DFT results

Formula  Space group  System  observed  Method  Remark  Magnetic moment [μB per atom]
LiNiO2  P4/mmm  -  -  DFT (PBEsol)  -  0.0
RuNi2Ge  Fm-3m, #225  -  -  AM05  doubtful  0.0
Fe3MgRb2F12  C2/m, #12  -  -  PBE+U  -  0.2
MnAg6O5  Cmcm, #63  -  -  r2SCAN meta-GGA  -  0.0
ordered CoSi0.5Ge0.5  P4/mmm, #123  +2% uniaxial strain along [110]  -  vdW-DF2  -  0.3
FeMnSr3O6  R-3c, #167  -  -  PBE+U  -  0.6
PdCo3  P4/mmm, #123  -  -  DFT (PBE)  -  1.3
PtCoFe  C2/m, #12  -  -  DFT-LDA  -  1.5
NiAs-type CrSb  -  -  -  r2SCAN meta-GGA  -  1.5
Bi2MnCa  P4/nmm, #129  -  -  DFT (PBE)  not the ground state  0.9
CoRh  P-6m2, #187  -  -  DFT (PBEsol)  -  1.2
Ga10RuOs2Eu2  P4/mbm, #127  -  -  PBE+U  -  0.9
Zn8Co5  I-43m, #217  -  -  DFT (PBE)  doubtful  0.4
cubic RuSrO3  -  -  RuSrO3 (orthorhombic distorted perovskite (GdFeO3 type), Pnma): saturation moment per atom = 0.28 μB (high-field magnetization)  DFT (PBE)  -  0.4
NiCdAg3Se4  P-43m, #215  -  -  r²SCAN+rVV10  -  0.1
NiRu5Ti4  P4/mmm, #123  -  -  optB88-vdW  -  0.0
NiFeF5  C2/c  -  -  PBE+U  -  0.4
NiBr2  R-3m, #166  -  -  DFT (PBE)  -  0.7
MnFe7  Cmmm, #65  -  -  optB88-vdW  -  2.0
TiNiLa2O6  P4/mmm, #123  at 6 GPa  -  PBE+U  -  0.2
WCrSb2  P-6m2  on the lattice of WMoSb2  -  DFT (PBE)  -  0.7
ZnNaMn6N2  P4/mmm, #123  -  -  DFT (PBEsol)  -  1.0
L12-ordered PtFe3  -  -  saturation moment per atom = 2.2 μB (Cu3Au (L1_2) type, ordered, extrapolated to 0 K, magnetization)  DFT (PBE)  -  2.1
VWS3Te  P3m1, #156  -  -  DFT-LDA  -  0.0
Sn2Mn5Ti  Amm2, #38  +3% biaxial strain in the (100) plane  -  DFT (PBE)  doubtful  1.2
MnBaO2S  P4/mmm, #123  -  -  DFT (PBEsol)  -  0.6
Cu3Co  C2/m, #12  -  -  DFT-LDA  -  0.4
NiPS3  C2/m  -0.5% biaxial strain in the (001) plane  -  PBE+D3(BJ)  -  0.0
CuCo  P3m1, #156  -  -  revTPSS  -  0.8
NiPd  P-6m2, #187  +1.5% biaxial strain in the (10-10) plane  -  SCAN  -  0.6
FeScBi2O6  R3, #146  +3% biaxial strain in the (11-20) plane  -  DFT (PBEsol)  -  0.5
Ni3CoHf2Si4  C222, #21  +1.5% biaxial strain in the (001) plane  -  DFT (PBE)  -  0.1